Simulation summary

Task: estimate the r2SCAN0 result for YScIn2N4 (P2/m).
Answer: calculated band gap E_g 3.84 eV

Q: What does evGW@r2SCAN give for ScSeF (C2/m) (ε_biax = +0.75% in the (001) plane)?
A: The calculated band gap E_g is 4.08 eV.

Task: estimate the r2SCAN+rVV10 result for ordered CuGaSe1.5S0.5 (C2) (at p = 4 GPa).
Answer: calculated band gap E_g 1.00 eV
Measurements on CuGaSe1.5S0.5 (alloy, I-42d) at ambient pressure find a band gap of 1.87 eV (experimental value quoted from Samanta).

Q: What does HSE06 give for molybdenum dinitride (P63/mmc) (at p = 5 GPa)?
A: The calculated band gap E_g is 1.65 eV.

Q: What does HSE06 give for bismuth oxyselenide (I4/mmm) ([001], [110] shear strain component = +1.5%)?
A: The calculated band gap E_g is 1.14 eV.

Q: What does HSE06 give for KSrI3 (Cmcm)?
A: The calculated band gap E_g is 4.80 eV.

Task: estimate the HLE16 result for ordered Sr0.5Ca0.5F2 (P4/mmm) (superlattice period 1 + 1).
Answer: calculated band gap E_g 9.14 eV

Q: What does rev-vdW-DF2 give for ScBi5Ga2O2 (I4/mmm)?
A: The calculated band gap E_g is 0.00 eV.

Task: estimate the PBEsol result for Ba2InO3Br (P4/nmm) (under biaxial strain of +2% in the (001) plane, other dimensions fixed).
Answer: calculated band gap E_g 1.92 eV

Q: What does PBEsol+DMFT give for CoSnCl5F (P1)?
A: The calculated band gap E_g is 2.29 eV.

Q: What does r²SCAN give for BaSrAuAs (F-43m)?
A: The calculated band gap E_g is 0.79 eV.

Q: What does DD-r2SCANH give for Cs2CaCd2Se4 (C2/m) (-2% biaxial strain in the (010) plane)?
A: The calculated band gap E_g is 3.13 eV.

Task: estimate the HSE06 result for SrRu2O6 (P-31m) (ε_biax = -4.5% in the (0001) plane).
Answer: calculated band gap E_g 0.28 eV
Experiment gives unstrained SrRu2O6 (P-31m) a band gap of 0.4 eV (single crystal, 10 K, Ru L3 RIXS).

Task: estimate the HSE06 result for alpha-AgGaO2 (R-3m).
Answer: calculated band gap E_g 2.03 eV
As measured, it has a band gap of 2.38 eV (α, delafossite).

Q: What does r²SCAN give for Ti3Au2NiInAl2 (Amm2)?
A: The calculated band gap E_g is 0.00 eV.

Q: What does optB88-vdW give for MgAu2ZnSn (P3m1) (lattice parameters set to MgAu2ZnAl values)?
A: The calculated band gap E_g is 0.00 eV.

Q: What does HSE06 give for KLiCdSe2 (I-4m2) (lattice parameters set to KLiMgSe2 values)?
A: The calculated band gap E_g is 2.39 eV.

Task: estimate the N12 result for RbK2TaSe4 (I-42m).
Answer: calculated band gap E_g 2.19 eV

Q: What does LDA give for MgGa2GeN4 (I-42m) (lattice parameters set to MgGa2SnN4 values)?
A: The calculated band gap E_g is 1.71 eV.

Q: What does HISS give for ZrPtPdZn (I-4m2)?
A: The calculated band gap E_g is 0.00 eV.

Task: estimate the HSE06 result for cesium hexafluoroaurate (R-3) (ε_biax = -1% in the (10-10) plane).
Answer: calculated band gap E_g 4.52 eV

Task: estimate the HSE06 result for Sc2AlN3 (P-3m1) (+1.6% biaxial strain in the (0001) plane).
Answer: calculated band gap E_g 1.41 eV

Q: What does HSE12s give for TaNb2Mo (Immm) (lattice parameters set to HfNb2Mo values)?
A: The calculated band gap E_g is 0.00 eV.

Task: estimate the HSEsol result for Mn3CoSn8 (P422).
Answer: calculated band gap E_g 0.00 eV